Simulation summary

diamond cubic Sn (+4.5% shear strain between [110] and [001]) was studied in HSE12s, where its calculated energy gap equals 0.00 eV. Experimentally, unstrained Sn (α (gray tin), Fd-3m) has a band gap of 0.0 eV (zero-gap).

TaIrAuNi (I$\bar{4}$m2, tetragonal) was studied in HSE06, where its average volume per atom equals 14.6 Å3/atom.

W2SiGe (Pmmm) (on the lattice of Ti2SiGe) was studied in TPSS, where its average DOS within approximately ±0.2 eV of the Fermi level equals 0.779 states/eV per atom and its average Fermi velocity equals 5.180 10⁵ m/s.

Within PET-OMat-S (machine-learned potential), ordered GdP$_{0.75}$Sb$_{0.25}$ (Cmmm, orthorhombic) is found to have a K$_{0}$ of 71 GPa.

MoAlB4 (P6/mmm) (-1.6% uniaxial strain along [1-100]) was studied in r²SCAN, where its average DOS within approximately ±0.2 eV of the Fermi level equals 0.360 states/eV per atom, its ΔE vs. the undeformed cell equals 3.859 meV/atom and its tension-positive uniaxial stress equals -8.968 GPa.

AgLa$_{2}$Zn$_{3}$Al$_{4}$ (P$\bar{4}$m2, tetragonal) was studied in PBEsol, where its average DOS within approximately ±0.2 eV of the Fermi level equals 0.360 states/eV per atom, its Hill shear modulus equals 45.30 GPa, its Hill Young's modulus E$_{H}$ equals 114.6 GPa, its elastic modulus C$_{11}$ equals 134.1 GPa, its elastic modulus C$_{12}$ equals 40.42 GPa and its elastic modulus C$_{13}$ equals 66.86 GPa.

GaSe (Fm$\bar{3}$m, cubic) was studied in rev-vdW-DF2, where its average volume per atom equals 20.9 Å3/atom. In experiments on GaSe (P63/mmc), the volume is 24.24 Å³/atom (diffraction).

Within PBEsol, Sr$_{6}$Ag$_{3}$AlSn$_{2}$ (C2, monoclinic) is found to have a length of lattice vector a of 10.62 Å, a length of lattice vector b of 12.10 Å, a lattice parameter c of 6.501 Å, a density ρ of 4.842 g/cc, a mean nearest-neighbor separation of 3.044 Å and a β (conventional cell) of 113.9 deg.